compound & space group & system & expt. & functional & remark & result \\
\hline
ZrHfN$_{2}$Cl$_{2}$ & - & two-dimensional structure & - & GGA-PBEsol & - & lattice constant a 3.570 Å; height between the outermost atoms 6.169 Å \\
hafnium zirconium titanium nitride (Hf$_{2}$Zr$_{2}$TiN$_{5}$) & No. 160 & - & - & r²SCAN & - & lattice constant a 3.183 Å; lattice constant c 38.96 Å \\
tungsten chromium boride (WCrB$_{8}$) & No. 12 & substitutional C on the B site (CB) (site 2 of 4), x_C = 6.25% & - & GGA-PBE & - & lattice constant a 7.434 Å; lattice constant b 2.928 Å; lattice constant c 7.419 Å; mean distance from the doped site to its 4 nearest neighbours 1.753 Å; change in volume per atom -0.741 % \\
lithium manganese cobalt arsenide (Li$_{2}$MnCoAs$_{2}$) & No. 115 & substitutional Zn on the Li site (ZnLi), 1 out of 8 & - & GGA-PBE & doubtful & lattice constant a 3.817 Å; lattice constant c 6.154 Å; mean distance from the doped site to its 9 nearest neighbours 2.739 Å; change in volume per atom -0.673 % \\
rhombohedral perovskite CsGeBr$_{3}$ & - & - & a = 7.905, c = 9.976 Å (powder X-ray diffraction) & GGA-PBE & - & lattice constant a 8.044 Å; lattice constant c 10.37 Å; density 3.818 g/cm³; mean distance to the nearest neighbour 2.859 Å; shortest distance between two atoms 2.567 Å \\
indium aluminum gallium oxide (InAl$_{2}$GaO$_{6}$) & No. 8 & - & - & GGA-PBE & - & lattice constant a 12.63 Å; lattice constant b 3.111 Å; lattice constant c 5.890 Å; density 4.912 g/cm³; mean distance to the nearest neighbour 1.840 Å; mean distance from Ga to its 4 nearest neighbours 2.025 Å \\
alpha-quartz SiO$_{2}$ & - & substitutional Ge on the Si site (GeSi), 1 out of 9 & - & GGA-PBE & - & lattice constant a 5.030 Å; lattice constant c 5.530 Å; mean distance from the doped site to its 4 nearest neighbours 1.747 Å; change in volume per atom 0.867 % \\
lithium sodium silver sulfide (Li$_{2}$NaAgS$_{2}$) & No. 115 & substitutional Mg on the Li site (MgLi) (site 2 of 2), 1 out of 8 & - & GGA-PBE & - & lattice constant a 4.388 Å; lattice constant c 6.080 Å; mean distance from the doped site to its 4 nearest neighbours 2.612 Å; change in volume per atom 2.946 % \\
Al$_{2}$AsSb & No. 115 & substitutional Te on the As site (TeAs), 1 out of 8 & - & GGA-PBEsol & - & lattice constant a 4.234 Å; lattice constant c 5.885 Å; mean distance from the doped site to its 4 nearest neighbours 2.751 Å; change in volume per atom 1.433 % \\
SnZrSSe$_{3}$ & No. 156 & (0001) biaxial strain, ε$_{∥}$ = -1% & - & PBE+D3(BJ) & - & lattice constant a 3.722 Å; lattice constant c 12.05 Å \\
HgZnS2 & P3m1 & Cd substituting for Hg, 1 in 9 & - & GGA-PBEsol & - & lattice constant a 3.942 Å; lattice constant c 6.568 Å; mean distance from the doped site to its 4 nearest neighbours 2.493 Å; change in volume per atom -0.122 % \\
BPS$_{4}$ & No. 82 & substitutional Ge on the B site (GeB), 1 out of 5 & - & r²SCAN & - & lattice constant a 5.409 Å; lattice constant c 8.272 Å; mean distance from the doped site to its 4 nearest neighbours 2.370 Å; change in volume per atom 5.804 % \\
MgZnO2 & P-4m2 & - & - & GGA-PBE & - & lattice constant a 3.282 Å; lattice constant c 4.548 Å \\
YNi2B2C & I4/mmm & Au substituting for Ni, 25% Au & - & GGA-PBEsol & - & lattice constant a 3.561 Å; lattice constant c 10.66 Å; mean distance from the doped site to its 4 nearest neighbours 2.266 Å; change in volume per atom 6.740 % \\
vacancy-ordered double perovskite Rb2PdCl6 & Fm-3m & Ba substituting for Rb, 1 in 8 & - & r²SCAN & - & lattice constant a 9.867 Å; mean distance from the doped site to its 12 nearest neighbours 3.389 Å; change in volume per atom -2.201 % \\
cubic Hf$_{3}$N$_{4}$ & No. 220 & substitutional Si on the N site (SiN), 1 out of 16 & - & GGA-PBE & - & lattice constant a 6.809 Å; mean distance from the doped site to its 9 nearest neighbours 2.531 Å; change in volume per atom 4.373 % \\
Nb$_{2}$CAs MAX phase & - & - & a = 3.322, c = 11.911 Å (293 K, powder XRD) & r²SCAN & - & lattice constant a 3.343 Å; lattice constant c 11.88 Å \\
Si$_{5}$C$_{3}$ & No. 6 & substitutional Bi on the Si site (BiSi) (site 4 of 5), 1 out of 20 & - & r²SCAN & - & lattice constant a 5.786 Å; lattice constant b 3.156 Å; lattice constant c 5.977 Å; mean distance from the doped site to its nearest neighbour 2.248 Å; change in volume per atom 2.233 % \\
Zn$_{2}$CdS$_{2}$Se & No. 8 & substitutional P on the S site (PS) (site 4 of 4), x_P = 25% & - & GGA-PBE & - & lattice constant a 15.21 Å; lattice constant b 3.918 Å; lattice constant c 9.723 Å; mean distance from the doped site to its 4 nearest neighbours 2.444 Å; change in volume per atom -0.063 % \\
tungsten ruthenium oxide (WRu$_{3}$O$_{8}$) & No. 148 & substitutional F on the O site (FO) (next to 3 Ru), x_F = 12.5% & - & GGA-PBEsol & - & lattice constant a 6.912 Å; lattice constant c 8.504 Å; mean distance from the doped site to its 3 nearest neighbours 2.099 Å; change in volume per atom 2.022 % \\
Ru$_{4}$AsP & No. 99 & - & - & r²SCAN & - & lattice constant a 3.808 Å; lattice constant c 5.870 Å \\
scandium aluminum oxide (ScAlO$_{3}$) & No. 161 & substitutional Co on the Al site (CoAl), x_Co = 25% & - & GGA-PBE & - & lattice constant a 5.113 Å; lattice constant c 13.32 Å; mean distance from the doped site to its 6 nearest neighbours 1.958 Å; change in volume per atom 0.013 % \\
Ga$_{4}$In$_{2}$As$_{5}$Sb & No. 156 & - & - & r²SCAN & - & lattice constant a 4.162 Å; lattice constant c 20.55 Å \\
Si$_{2}$SnGe & No. 115 & substitutional Ga on the Ge site (GaGe), 1 out of 8 & - & r²SCAN & - & lattice constant a 4.079 Å; lattice constant c 5.808 Å; mean distance from the doped site to its 4 nearest neighbours 2.433 Å; change in volume per atom 0.003 % \\